formula, symmetry, functional, cell volume per atom [Å3/atom], measured
Pd5Ga2, Pnma, DFT-r2SCAN, 14.7, volume 14.69 Å³/atom (diffraction)
rhombohedral Cu2HgSe3, R3m, r2SCAN+rVV10, 22.7, -
triclinic Hf7TaO16, P1, r2SCAN0, 11.4, -
face-centered cubic tin, -, DFT-r2SCAN, 27.3, Sn (I41/amd): volume 27.05 Å³/atom (diffraction)